First-principles data

Crystal; Space group; System; observed; Theory; Remark; Result
KTlS5; No. 8; -; -; DFT (LDA); without LO-TO splitting; top zone-centre optical mode 464 1/cm
In2AlNP2; No. 119; -; -; SCAN+rVV10; -; formation energy -0.29 eV per atom
Ta3Tl; No. 123; under an applied pressure of 3 GPa; -; DFT (r2SCAN); without LO-TO splitting; top zone-centre optical mode 187 1/cm
In5Ga2N7; I-4m2; -; -; DFT (r2SCAN); -; formation energy -0.20 eV per atom
Sn3S4Se2; No. 12; -; -; rVV10; doubtful; hole effective mass mh* harmonically averaged over directions 0.609 m_e
iron digermanide; No. 140; under an applied pressure of 9 GPa; -; LAK; -; net magnetization 0.51 μB per atom
Zr3PtGa5; No. 189; -; -; hybrid DFT (HSE06); -; computed energy gap 0.00 eV
Sc6SiGeC2; No. 225; +1.6% (001) biaxial strain, out-of-plane dimension fixed; -; hybrid DFT (HSE06); -; "average DOS within approximately ±0.2 eV of the Fermi level 0.404 states/eV per atom; total energy per atom referenced to zero strain 8.148 meV atom⁻¹; mean in-plane stress σ∥ (positive = tensile) 4.510 GPa"
Ba2MgO3; No. 71; -; -; DFT (LDA); -; me* 0.48 m_e
Ba2Bi2O2S3; No. 12; under biaxial strain of -0.75% in the (100) plane; -; DFT-PBEsol; without LO-TO splitting; top zone-centre optical mode 544 1/cm
CGe2Si2; No. 44; -; -; GFN1-xTB (tight binding); -; "arithmetic mean of the Voigt and Reuss shear moduli 52.51 GPa; E_VRH 135.0 GPa; Poisson's ratio (Voigt–Reuss–Hill average) 0.285; empirical Vickers hardness estimate 7.929 GPa; speed of sound (longitudinal, polycrystalline) 6.687 km s⁻¹; transverse elastic wave velocity in the polycrystal 3.664 km s⁻¹"
pyrargyrite (Ag3SbS3); R3c; -; band gap 1.9 eV (approximate); HISS+SOC; -; computed energy gap 2.22 eV
BaZnGa; No. 194; cell parameters taken from SrZnGa; -; DFT-PBEsol; -; ρ0 × λ (∥ c) 10.84 10⁻¹⁶ Ω m²
NaLa2TaO6; P21/c; -; -; rev-vdW-DF2; -; computed energy gap 4.14 eV
CaMg3As2N6; P1; -; -; DFT-PBEsol; -; total (electronic + ionic) dielectric constant 9.9
VFeCoGa; No. 216; under biaxial strain of -1.6% in the (001) plane; -; DFT (r2SCAN); -; average volume per atom 11.5 Å3/atom
TlInH2S2; No. 2; -; -; rVV10; -; average distance d_avg from Tl to the 4 nearest atoms 2.784 angstrom
Y4CuZn; No. 123; cell parameters taken from Y4AgZn; -; DFT (LDA); -; computed energy gap 0.00 eV
ordered Al0.2Ga0.8N; No. 87; -; Al0.2Ga0.8N (alloy, P63mc): electronic permittivity 4.77 (film, in the basal plane, strained on GaN, infrared reflectance fit); DFT-PBEsol; -; "lowest optical-branch frequency at the BZ center (negative for an imaginary mode) 172.9 1/cm; direction-averaged optical dielectric constant 7.492; long-wavelength refractive index n∞ averaged over polarisation directions 2.737; birefringence (ne − no) 0.014"
TiCr2; Fd-3m; -; TiCr2 (P63/mmc): volume 14.05 Å³/atom (diffraction); HSEsol; -; average volume per atom 12.7 Å3/atom
Ru2NiAl3; No. 164; under biaxial strain of +4.5% in the (0001) plane; -; DFT-PBEsol; -; lowest optical-branch frequency at the BZ center (negative for an imaginary mode) 151.0 1/cm
In6PSb3As2; No. 5; -; -; DFT (r2SCAN); -; average volume per atom 31.2 Å3/atom
Ga4Te3SSe2; No. 8; -; -; DFT (r2SCAN); -; me* 0.38 m_e
La3Sn; No. 221; -; -; DFT-PBEsol; -; "highest phonon frequency at q = 0 for the cell used in the calculation 123.0 1/cm; Poisson's ratio (Voigt–Reuss–Hill average) 0.267; speed of sound (longitudinal, polycrystalline) 3.401 km s⁻¹; transverse elastic wave velocity in the polycrystal 1.917 km s⁻¹; θD^el 203.8 K"